First-principles data

AM05 gives CaSn2 in Fd-3m a computed energy band gap of 0.00 eV.
r²SCAN+SOC predicts that Pt4Ti3 in I4/mmm, tetragonal (uniaxially strained by +1.6% along [100], zero transverse strain) has a computed energy band gap of 0.00 eV.
r²SCAN predicts that Cs2RbP in Fm-3m, cubic has a computed energy band gap of 1.03 eV.
HSE06 predicts that Bi2ZrHf3P2 in P3m1, trigonal has a computed energy band gap of 0.00 eV.
HSE06 predicts that AlIn4AgTe8 in P-42m, tetragonal has a computed energy band gap of 1.17 eV.
HSE06 predicts that CdLi2SiSe2Te2 in C2, monoclinic has a computed energy band gap of 2.38 eV.
In experiments on InP (P63mc), the band gap is 1.42 eV (nanostructure, 300 K, photoluminescence). evGW0@PBEsol predicts that WZ InP (-3% (10-10) biaxial strain) has a computed energy band gap of 1.39 eV.
HSE06 gives GaO in Immm (at 2 GPa) a computed energy band gap of 3.22 eV.
HSE06 predicts that Sc4ZnMgO8 in R3m, rhombohedral (constrained to the MgZnGa4O8 lattice) has a computed energy band gap of 5.71 eV.
HSE06 gives Al3NiRu2 in P4/mmm, tetragonal a computed energy band gap of 0.00 eV.
GW (G₀W₀@PBEsol) predicts that TiAs2S6 in R3, rhombohedral has a computed energy band gap of 2.48 eV.
HSE06 predicts that Mo2Nb2CN3 in Pmm2 (on the lattice of Ta2Nb2CN3) has a computed energy band gap of 0.00 eV.
r²SCAN predicts that Ti8NbVCo2 in I4/mmm has a computed energy band gap of 0.00 eV.
r²SCAN gives Si4C3Ge in I-42m, tetragonal (pressure: 2.5 GPa) a computed energy band gap of 0.37 eV.
When unstrained SiO2 (phase not stated) is measured, the band gap is 9.0 eV (300 K). GW (G₀W₀@PBE) predicts that β-cristobalite SiO2 in I-42d (+3% biaxial strain in the (110) plane) has a computed energy band gap of 8.67 eV.
PBEsol gives MoZnS4 in P2/c, monoclinic a computed energy band gap of 0.00 eV.